{"compound": "Sn₂GeSi₂", "space_group": "#160", "system": "+2% biaxial (0001) strain at constant perpendicular cell length", "method": "LAK", "density of states within about 0.2 eV of the Fermi level [states/eV per atom]": 0.020}
{"compound": "MnSiS₃", "system": "two-dimensional (2D) nanosheet, same cell size and shape as ZnSiS₃", "method": "PBE", "density of states within about 0.2 eV of the Fermi level [states/eV per atom]": 0.414, "spin polarisation near the Fermi level [%]": -64.46, "largest spin moment on one atom [μB]": 2.771}
{"compound": "TaSiC₂", "space_group": "#186", "method": "r2SCAN", "density of states within about 0.2 eV of the Fermi level [states/eV per atom]": 0.345}
{"compound": "WTe₂", "system": "two-dimensional (2D) nanosheet, biaxially strained in plane by +1.5%", "method": "r2SCAN", "density of states within about 0.2 eV of the Fermi level [states/eV per atom]": 0.106, "energy relative to the unstrained cell [meV/atom]": 6.805, "mean in-plane stress, positive in tension [N/m]": 1.960}
{"compound": "GdRuNiSi2", "space_group": "I-4m2", "system": "+0.75% uniaxial strain along [001]", "method": "r2SCAN", "density of states within about 0.2 eV of the Fermi level [states/eV per atom]": 0.434, "spin polarisation near the Fermi level [%]": 4.91, "largest spin moment on one atom [μB]": 6.836}
{"compound": "PbGe", "space_group": "#216", "system": "same cell size and shape as SnGe", "method": "r2SCAN+SOC", "density of states within about 0.2 eV of the Fermi level [states/eV per atom]": 0.087}
{"compound": "WReS₄", "space_group": "#187", "method": "PBEsol", "density of states within about 0.2 eV of the Fermi level [states/eV per atom]": 0.541, "spin polarisation near the Fermi level [%]": 15.61, "largest spin moment on one atom [μB]": 0.366}
{"compound": "MnCoSb2As2", "space_group": "Pm", "system": "at 4 GPa", "method": "PBE", "density of states within about 0.2 eV of the Fermi level [states/eV per atom]": 0.591, "spin polarisation near the Fermi level [%]": -48.18, "largest spin moment on one atom [μB]": 1.006}
{"compound": "Ge7C", "space_group": "P3m1", "method": "PBE", "remark": "doubtful", "density of states within about 0.2 eV of the Fermi level [states/eV per atom]": 0.069}
{"compound": "isoferroplatinum (Pt₃Fe)", "method": "r2SCAN", "remark": "not the ground state", "density of states within about 0.2 eV of the Fermi level [states/eV per atom]": 0.703, "mean Fermi velocity [10⁵ m/s]": 4.299, "spin polarisation near the Fermi level [%]": -22.58, "largest spin moment on one atom [μB]": 3.478, "measured": "ordered moment = 3.3 μB (for Fe, neutron diffraction)"}
{"compound": "WReSe₄", "space_group": "#187", "method": "PBE+D3(BJ)", "density of states within about 0.2 eV of the Fermi level [states/eV per atom]": 0.548, "spin polarisation near the Fermi level [%]": 11.22, "largest spin moment on one atom [μB]": 0.327}
{"compound": "SnMoO₄F₂", "space_group": "#47", "method": "RPBE", "density of states within about 0.2 eV of the Fermi level [states/eV per atom]": 0.230}